HISS predicts that the (100) face of Pb₂AuI₇ in P1̄ (17.3 Å film) has a computed band gap Eg of 1.8 eV.
In the lab, AlSb (zincblende, F-43m) shows a band gap of 1.62 eV. DFT-HSE06 gives aluminum antimonide (AlSb) in Cmcm a computed band gap Eg of 0.0 eV.
HSE06+D3(BJ) gives ZrTiS4 in P2/m a computed band gap Eg of 1.0 eV.
sX-LDA predicts that the (010) surface of Pb3S2Se in C2/c (12.7 Å film) has a computed band gap Eg of 1.3 eV.
In experiments on MnBr2 (P-3m1), the band gap is 4.4 eV (film, 1 layer, 1.7 K, scanning tunnelling spectroscopy). DFT (LDA) gives a freestanding sheet of manganese bromide (MnBr₂) in P6₃mc (2 layers) a computed band gap Eg of 1.1 eV.
MN12-SX predicts that magnesium boron nitride (Mg₃BN₃) in P4/mmm has a computed band gap Eg of 1.4 eV.
DFT (LDA) predicts that the (100) surface of Ir2Zn2B in P4/mbm (8.5 Å film) has a computed band gap Eg of 0.0 eV.
DFT-HSE06 predicts that the (101) face of IrNi₄ in I4/m (9.0 Å film) has a computed band gap Eg of 0.0 eV.
DFT-r2SCAN predicts that a (100) film of MoRu2Ni (about 8 Å thick ({11-20} on the underlying hexagonal axes), with Cu for the outermost Ni) has a computed band gap Eg of 0.0 eV.
DFT (LDA) predicts that CrIr3Ru2 in Amm2 has a computed band gap Eg of 0.0 eV.
mBEEF gives Ag₄Si₂SeSTe₄ in Cm a computed band gap Eg of 0.8 eV.
When Ba3GeO (orthorhombic inverse perovskite, Pnma) is measured, the band gap is 0.58 eV (ceramic, 300 K, diffuse reflectance). DFT-HSE06 gives Ba₃GeO in I4/mcm a computed band gap Eg of 0.3 eV.
DFT-HSE06 predicts that Cd₃SbBr₃ in Pm3̄m has a computed band gap Eg of 0.0 eV.
DFT-HSE06 predicts that the (101̄0) face of Sc₆FeSe₂ in P6̄2m (6.3 Å film) has a computed band gap Eg of 0.0 eV.
DFT-HSE06 predicts that the (110) surface of Sc3Rh2Ag in P4/mmm (6.8 Å film) has a computed band gap Eg of 0.0 eV.
DFT-PBEsol predicts that the (001) face of VFe₂Pt₂ in C2/m (8.5 Å film) (remark: doubtful) has a computed band gap Eg of 0.0 eV.
HSE12s predicts that the (101̄1) face of Ni₂AuIn₄ in R3̄m (3.6 Å film) has a computed band gap Eg of 0.0 eV.
DSH gives Cs₂CdGeS₄ in I4̄ a computed band gap Eg of 4.1 eV.
DFT-HSE06 gives Rb2Al2SeS3 in P1 a computed band gap Eg of 4.1 eV.
In experiments on CrCl3 (R-3), the optical gap is 1.76 eV (single crystal, low-temperature absorbance). vdW-DF-cx gives rhombohedral chromium trichloride in R3̄ a computed band gap Eg of 1.6 eV.
DFT-HSE06 gives a thin (010)-oriented layer of BiSb₃Te₆ (about 8 Å thick (on the ordered crystal's own axes), with Se for the outermost Te) a computed band gap Eg of 1.0 eV.
DFT-PBEsol predicts that BaLaPSe in R3m has a computed band gap Eg of 0.7 eV.
DFT-PBEsol predicts that the (112̄0) face of InGa₄AsSb₄ in R3m (8.6 Å film) has a computed band gap Eg of 0.6 eV.
DFT-HSE06 gives SrMgZnGe2 in I-4m2 a computed band gap Eg of 0.0 eV.
HSE03 gives Mn5ZnGa4 in P4/mmm a computed band gap Eg of 0.0 eV.
WC predicts that BaPbCa2Te4 in P4/mmm has a computed band gap Eg of 1.2 eV.
DFT-HSE06 gives Au2Cu13 in P-1 a computed band gap Eg of 0.0 eV.
DFT-r2SCAN gives the (101̄0) face of hP6-tungsten diboride (5.0 Å film) a computed band gap Eg of 0.0 eV.
Experimentally, bulk Ti (P63/mmc) has a band gap of 0 eV (a metal, no gap). DFT (LDA) predicts that the (101̄1) face of titanium (Ti) in P6/mmm (11.4 Å film) has a computed band gap Eg of 0.0 eV.
DFT-HSE06 predicts that Ni6GeTe2 in I4mm has a computed band gap Eg of 0.0 eV.
DFT-r2SCAN gives the (010) surface of Cs2Cd2OSe2 in C2/m (8.7 Å film) a computed band gap Eg of 2.0 eV.
DFT-HSE06 predicts that the (110) face of Sc₄FeGa₃ in P4/mmm (9.1 Å film) has a computed band gap Eg of 0.0 eV.